Computed values

PET-OMAD-S (machine-learned potential) predicts that Pb4SnSTe4 (space group No. 166) has a mean atomic volume of 31 Å3/atom.
GGA-PBEsol gives Li3Bi (space group No. 194) a mean atomic volume of 21 Å3/atom.
GGA-PBEsol gives Sr2AgAs (space group Fm-3m) a mean atomic volume of 27 Å3/atom.
When TiAl2 (Cmmm) is measured, the volume is 16.09 Å³/atom (diffraction). rSCAN gives TiAl2 (space group No. 180) a mean atomic volume of 17 Å3/atom.
DFT-LDA predicts that ZrMoSe3Te (space group P3m1) has a mean atomic volume of 23 Å3/atom.
TM gives In3P2N (space group I-4m2) a mean atomic volume of 22 Å3/atom.
r²SCAN+rVV10 predicts that TiCoIrSn (space group No. 119) has a mean atomic volume of 15 Å3/atom.
r²SCAN+rVV10+SOC gives Rh4Sn3Pb5 (space group No. 215) (+2.4% [110] uniaxial strain) a mean atomic volume of 23 Å3/atom.
GGA-PBEsol predicts that YTi2Al4 (space group No. 139) has a mean atomic volume of 18 Å3/atom.
GFN1-xTB (tight binding) predicts that SiGe (space group P3m1) (+1.5% biaxial strain in the (0001) plane) has a mean atomic volume of 24 Å3/atom.
DFT-LDA gives TiCu2Zn (space group Fm-3m) a mean atomic volume of 12 Å3/atom.
optPBE-vdW predicts that Ir2B (space group P63/mmc) has a mean atomic volume of 12 Å3/atom.
DFT-LDA gives Zn5S3SeTe (space group No. 160) (+3% equibiaxial strain in (10-10)) a mean atomic volume of 22 Å3/atom.
WC gives Be2MgHgSe4 (space group I-4) a mean atomic volume of 22 Å3/atom.
GGA-PBEsol predicts that WCu2Ni (space group No. 123) has a mean atomic volume of 12 Å3/atom.
r²SCAN gives Ca2RhGaN (space group No. 123) a mean atomic volume of 19 Å3/atom.
r²SCAN+rVV10 gives ZrSe2 (space group R-3m) a mean atomic volume of 26 Å3/atom.
In experiments on unstrained ZnSnAs2 (I-42d), the volume is 25.04 Å³/atom (diffraction). HSE gives chalcopyrite ZnSnAs2 (-1% equibiaxial strain in (001)) a mean atomic volume of 25 Å3/atom.
vdW-DF3-opt2 gives Sr2PtPd3 (space group No. 166) a mean atomic volume of 20 Å3/atom.
r²SCAN predicts that Cs2KLaCl6 (space group No. 225) has a mean atomic volume of 38 Å3/atom.
DFT-LDA gives InGaAl2N3P (space group No. 6) a mean atomic volume of 14 Å3/atom.
Experiment gives unstrained CdSe (P63mc) a volume of 28.05 Å³/atom (diffraction). GGA-PBEsol predicts that cubic CdSe (space group No. 216) (-1.5% equibiaxial strain in (111)) has a mean atomic volume of 28 Å3/atom.
GGA-PBEsol gives CuPtB2 (space group No. 119) (at 4.5 GPa) a mean atomic volume of 12 Å3/atom.
PET-OMat-S (machine-learned potential) gives ordered Cd0.5Zn0.5O (space group No. 26) a mean atomic volume of 15 Å3/atom.